Compound & Symmetry & Case & experiment & Functional & Remark & Result \\
\hline
LiO₂Cl & C2/c, no. 15 & - & - & DFT (r2SCAN) & - & calculated Eg (direct) 2.899 eV \\
Ag₃AsSe₄ & P4̄3m, no. 215 & - & - & DFT (r2SCAN) & - & DOS within ~0.2 eV of EF 0.389 states/eV per atom \\
SrCa2As2 & P-3m1 & -2.4% biaxial strain in the (0001) plane & - & hybrid DFT (HSE06) & - & calculated Eg (direct) 2.562 eV \\
titanium silicide (Ti₃Si₄) & I4/mmm, no. 139 & - & - & hybrid DFT (HSE06) & - & ΔHf -0.4 eV per atom \\
AgInI4 & I-4 & at 3 GPa & - & EV93 & - & average electronic part of the relative permittivity 4.886; zero-frequency electronic refractive index (directional average) 2.210 \\
ordered InGa₀.₅Al₀.₅Sb₀.₅As₂.₅ & Cm, no. 8 & - & - & BEEF-vdW & - & calculated VBM–CBM gap 0.2 eV \\
titanium vanadium tungsten nitride (Ti₂VWN₂) & P4mm, no. 99 & at the lattice parameters of Ti₂TaWN₂ & - & DFT (r2SCAN) & - & ρ × λ parallel to the c axis 29.74 10⁻¹⁶ Ω m² \\
ordered Ba₀.₅Sr₀.₅F & R3̄m, no. 166 & - & - & optB86b-vdW & - & mean atomic volume 28 Å³/atom \\
Sr-Zn-Al compound SrZn₃Al & I4mm, no. 107 & - & - & DFT (LDA) & doubtful: it includes the strain energy of another functional's geometry & ΔHf -0.2 eV per atom \\
TiMo₃S₆Te₂ & P3m1, no. 156 & (0001) biaxial strain, ε∥ = +3%, ε⊥ = 0 & - & rVV10 & - & softest optical mode frequency at q = 0 (negative if unstable) 13.08 cm^-1 \\
ordered ZnS₀.₂Te₀.₈ & Imm2, no. 44 & - & - & DFT-PBEsol & doubtful & average electronic part of the relative permittivity 8.671; zero-frequency electronic refractive index (directional average) 2.945 \\
AgPS & Pnma, no. 62 & (001) biaxial strain, ε∥ = +2.4%, ε⊥ = 0 & - & SG4 & - & DOS within ~0.4 eV of EF 0.075 states/eV per atom; total energy per atom referenced to zero strain 9.323 meV atom⁻¹; mean in-plane normal stress in the tension-positive convention 3.028 GPa \\
magnesium silver tin selenide (MgAg₂SnSe₄) & I4̄2m, no. 121 & (100) biaxial strain, ε∥ = +1%, ε⊥ = 0 & - & SevenNet-l3i5+D3(BJ) (machine-learned potential) & without LO-TO splitting & ω_max(Γ) 270 cm^-1 \\
RhAg2 & I4/mmm & - & - & PET-OMat-S (machine-learned potential) & - & modulus of rigidity (Hill average) 41.35 GPa; Young's modulus (Voigt–Reuss–Hill average) 111.6 GPa; elastic stiffness coefficient c11 197.8 GPa; elastic stiffness coefficient c12 85.08 GPa; elastic stiffness coefficient c13 100.4 GPa; elastic stiffness coefficient c33 152.5 GPa \\
Ca-Y-Ir-Rh compound CaYIrRh₃ & R3m, no. 160 & - & - & DFT (r2SCAN) & - & softest optical mode frequency at q = 0 (negative if unstable) 85.46 cm^-1 \\
strontium hafnium selenide (SrHfSe₃) & P1̄, no. 2 & - & - & hybrid DFT (HSE06) & - & ΔHf -1.7 eV per atom \\
La-Y-Au-Ag compound La₅YAu₄Ag₂ & I4mm, no. 107 & - & - & HSEsol & - & DOS within ~0.4 eV of EF 0.664 states/eV per atom \\
gallium aluminum arsenide (GaAl₂As₃) & Imm2, no. 44 & pressure: 1 GPa & - & DFT (r2SCAN) & - & softest optical mode frequency at q = 0 (negative if unstable) 84.78 cm^-1; κl,avg (300 K) 48.28 W/m-K; κl,avg (300 K, no isotope scattering) 49.00 W/m-K \\
powellite (CaMoO₄) & - & (110) in-plane biaxial strain of +3% & unstrained CaMoO4 (I41/a): volume = 12.98 Å³/atom (diffraction) & DFT (r2SCAN) & - & mean atomic volume 13 Å³/atom \\
rubidium chromium fluoride (RbCrF₆) & R3̄, no. 148 & - & - & HSE03 & doubtful & calculated VBM–CBM gap 2.6 eV \\
thallium zinc rhodium iodide (TlZnRhI₆) & P312, no. 149 & - & - & PET-MAD-S 1.6 (machine-learned potential) & - & modulus of rigidity (Hill average) 6.76 GPa; Young's modulus (Voigt–Reuss–Hill average) 17.60 GPa; elastic stiffness coefficient c11 37.36 GPa; elastic stiffness coefficient c12 15.80 GPa; elastic stiffness coefficient c13 9.67 GPa; elastic stiffness coefficient c33 12.45 GPa \\
fcc Cu & - & under uniaxial strain of +2% in the [110] direction, other dimensions fixed & unstrained Cu (Fm-3m): plasma energy = 9.3 eV (bulk) & optB86b-vdW & - & DOS within ~0.2 eV of EF 0.301 states/eV per atom; average Fermi velocity 11.00 10⁵ m/s; isotropically averaged Drude plasma energy 8.973 eV; directionally averaged resistivity–mean free path product 6.766 10⁻¹⁶ Ω m²; total energy per atom referenced to zero strain 3.253 meV atom⁻¹; uniaxial stress σ (positive in tension) 4.489 GPa \\
magnesium zinc cadmium selenide (Mg₄ZnCdSe₆) & C2/m, no. 12 & - & - & hybrid DFT (HSE06) & - & transverse wave speed cT in a polycrystalline solid 2.713 km/s; Debye temperature from elastic constants 327.7 K \\
GaAl₂As₂Sb & I4̄m2, no. 119 & - & - & PET-OMat-S (machine-learned potential) & - & mean atomic volume 26 Å³/atom \\
ZrSi₂C₃ & Imm2, no. 44 & - & - & DFT (LDA) & - & mean atomic volume 12 Å³/atom \\
ordered Hg₀.₅Mg₀.₅S₀.₇₅Se₀.₂₅ & Pmm2, no. 25 & at the lattice parameters of Cd₂Mg₂S₃Se & - & DFT (r2SCAN) & - & softest optical mode frequency at q = 0 (negative if unstable) 22.92 cm^-1 \\
Sr2SnAgN & P4/mmm & - & - & r2SCAN+SOC & - & ΔHf -0.3 eV per atom \\
SrGa4O7 & C2/c & - & - & hybrid DFT (HSE06) & - & calculated Eg (direct) 4.346 eV \\
sodalite-type Mg₄P₆N₁₂S & - & - & - & MACE-MPA-0 (machine-learned potential) & without LO-TO splitting & ω_max(Γ) 1147 cm^-1 \\
Al₃PO₇ & R3m, no. 160 & - & - & BEEF-vdW & - & elastic stiffness coefficient c33 316.1 GPa; elastic stiffness coefficient c44 79.66 GPa; Hill-averaged Poisson ratio 0.280; longitudinal wave velocity of the polycrystalline aggregate 9.374 km/s; transverse wave speed cT in a polycrystalline solid 5.180 km/s; Debye temperature from elastic constants 785.9 K \\
calcium scandium selenide (CaScSe₂) & R3̄m, no. 166 & - & - & DFT (r2SCAN) & - & mean atomic volume 23 Å³/atom \\
barium lead telluride (BaPbTe₂) & R3m, no. 160 & - & - & AK13 & - & calculated Eg (direct) 2.415 eV \\